compound	symmetry	system	theory	remark	result	measured
zirconium orthogermanate (ZrGeO4)	I41/a, No. 88	-	RPBE	-	isotropic shear modulus 75.5 GPa; E (polycrystalline average) 199 GPa; orientation-averaged Poisson's ratio 0.319; elastic tensor component C11 360 GPa; elastic tensor component C12 151 GPa; elastic tensor component C13 111 GPa	-
cubic Laves phase lanthanum dialuminide	-	-	vdW-DF-cx	-	E_form -0.5 eV per atom	formation enthalpy = -36 kcal/mol (298 K)
Th3N4	R-3m	-	B3LYP	-	E_form -1.8 eV per atom	formation enthalpy = -309 kcal/mol (298 K)
InPS4	I-4, No. 82	at the r2SCAN geometry	evGW0	-	computed band gap 4.1 eV	band gap = 3.44 eV
SrBi2Nb2O9	Cmc21	-	LAK	-	computed smallest direct band-gap energy E_g,dir 3.31 eV	band gap = 3.43 eV (orthorhombic)
rutile-type magnesium dihydride	-	-	AM05	-	computed band gap 3.5 eV	-
Pb2(VO)3(SeO3)5	Pnma, No. 62	-	revPBE	it relaxed far from the starting structure	computed band gap 1.2 eV	Pb2(VO)3(SeO3)5 (orthorhombic): band gap = 3.14 eV
rhodochrosite (manganous carbonate)	R-3c, No. 167	-	r²SCANh	-	a-axis lattice constant 4.762 angstrom; lattice parameter c 15.564 angstrom	a = 4.777, c = 15.664 Å (rhodochrosite)
natalyite (NaVSi2O6)	-	-	r²SCAN0	-	E_form -3.0 eV per atom	-
Cu2MgSiS4	Pmn21, No. 31	-	PBE0	-	volume per atom 19 Å³/atom	volume = 18.83 Å³/atom (293 K, diffraction)
hexagonal chromium(I) hydride	P63/mmc, No. 194	-	vdW-DF2	-	volume per atom 7 Å³/atom	-
terbium orthoferrite (TbFeO3)	Pnma, No. 62	-	r²SCAN+D3, with HSE06's ε∞	-	low-frequency dielectric constant 27	static permittivity = 22.6 (orthorhombic perovskite, single crystal, along b, 300 K, infrared reflectivity fit)
CsCl-type CsI	Pm-3m	-	AM05	-	a-axis lattice constant 4.618 angstrom	a = 4.568 Å (CsCl structure, 299 K)
β-Na2S2	P63/mmc	-	r²SCAN+D3	-	E_form -1.0 eV per atom	formation enthalpy = -398 kJ/mol (powder, 298.15 K, experimental value quoted from the National Bureau of Standards tables)
Ta4AlC3	P63/mmc, No. 194	-	PBE+D3	-	incompressibility 252 GPa	bulk modulus = 261 GPa (high-pressure X-ray diffraction)
NaInSe2	R-3m	-	AM05	-	E_form -0.8 eV per atom	-